crystal & space group & case & method & remark & result & measured \\
\hline
V$_{2}$PdAuS$_{4}$ & P312 & - & GGA-PBEsol & - & volume 15.6 Å³ per atom & - \\
Fe$_{13}$Ge$_{3}$ & Pm$\bar{3}$m & +1.5% uniaxial strain along [110], other dimensions held & CHGNet 0.3.0 (machine-learned potential) & - & energy relative to the unstrained cell 1.222 meV/atom; uniaxial stress, positive in tension 2.302 GPa & - \\
SrAgAl & P$\bar{6}$2m & - & vdW-DF2 & - & energy of formation -0.37 eV per atom & - \\
U$_{2}$RhTl$_{8}$ & P4/mmm & - & GGA-PBEsol & doubtful: the cell is unstable against strain in DFT & elastic constant C11 101.9 GPa; elastic constant C12 18.86 GPa; elastic constant C13 51.78 GPa; elastic constant C33 84.40 GPa; elastic constant C44 -47.51 GPa & - \\
TlKIn2O2 & Cm & - & optB88-vdW & doubtful: so small a gap may close between the k-points & calculated band gap 0.02 eV & - \\
GaB$_{2}$N$_{2}$P & Fmm2 & - & r2SCAN+rVV10 & - & density 3.514 g/cm³; mean distance to the nearest neighbour 1.604 Å; lattice constant a 6.218 Å; lattice constant b 9.178 Å; lattice constant c 4.979 Å; mean distance from the P site to its 3 nearest neighbours 2.001 Å & - \\
CoZn & Pmmn & - & HSE & doubtful: it relaxed to a cell whose proportions differ from the given one's by over 8% & lowest optical phonon at the zone centre (negative if imaginary) 83.13 cm⁻¹ & - \\
Ba2Y2O5 & P4/mmm & - & r²SCAN & - & mean electron mass 0.71 electron masses & - \\
WO3 & Pm-3m & at 5 GPa & GLLB-SC & doubtful & mean electron mass 0.35 electron masses & WO3 (P21/c) at ambient pressure: electron mass = 0.9 m_e (298 K, approximate value) \\
Sr$_{2}$HfNiO$_{6}$ & P4/mmm & - & GGA-PBEsol & - & largest spin moment on one atom 0.000 μB & - \\
Cd$_{3}$Hg$_{2}$Te$_{5}$ & Imm2 & - & BEEF-vdW & - & lowest optical phonon at the zone centre (negative if imaginary) 15.15 cm⁻¹ & - \\
CBr2Se4 & Pna21 & +0.75% uniaxial strain along [010] & r2SCAN+rVV10 & - & calculated band gap 1.77 eV & - \\
SrP & P6$_{3}$/mmc & started as wurtzite & r²SCAN & - & volume 36.8 Å³ per atom & SrP (P-62m): volume = 28.14 Å³/atom (diffraction) \\
orthorhombic-I ZrO2 & Pbca & -1.6% biaxial strain in the (001) plane & GGA-PBEsol & - & calculated band gap 3.86 eV & unstrained ZrO2 (phase not stated): band gap = 5.6 eV (nominal reported gap) \\
AgCuZnSiSe4 & I-4 & - & PET-OMAD-S (machine-learned potential) & - & elastic constant C44 31.76 GPa; Poisson's ratio (Hill average) 0.345; longitudinal speed of sound in a polycrystal 4.212 km/s; transverse speed of sound in a polycrystal 2.050 km/s; elastic Debye temperature 244.3 K & - \\
Al$_{2}$Si$_{4}$S$_{11}$ & P$\bar{1}$ & - & r2SCANh & - & calculated smallest direct gap 3.094 eV & - \\
manganese aluminum boride MAB phase & Cmmm & +2.4% biaxial strain in the (001) plane, other dimensions held & GGA-PBEsol & - & net moment 0.18 μB per atom & - \\
C$_{22}$H$_{19}$NOSe & P1 & at 1 GPa & r2SCAN+D3(BJ) & doubtful: two programs disagree under rVV10 & change in volume -6.781 % & - \\
Ba$_{2}$CoCuN$_{2}$ & Pmmm & on the lattice of Ca2CoCuN2 & PBEsol+DMFT & - & largest lasting moment of a d shell in the paramagnet 1.601 μB; largest instantaneous moment of a d shell 1.888 μB & - \\
VSn$_{2}$S$_{3}$Te$_{2}$Se & Cm & - & r2SCAN+rVV10 & - & net moment 0.13 μB per atom & - \\
AsP$_{3}$ & R3m & - & rev-vdW-DF2 & - & calculated band gap 0.00 eV & - \\
nickel titanate & R32 & R32 order with 88% unlike pairs & vdW-DF2 & not the ground state & largest spin moment on one atom 1.510 μB & NiTiO3 (trigonal, R-3): ordered moment = 2.2 μB (for Ni, 4.2 K) \\
HfTiFe$_{3}$As$_{2}$ & R3m & - & DD-PBE0 & - & calculated smallest direct gap 1.002 eV; median energy of the optical transitions 2.627 eV & - \\
Ca2UP2O10 & C2/m & - & r²SCAN & - & volume 12.9 Å³ per atom & - \\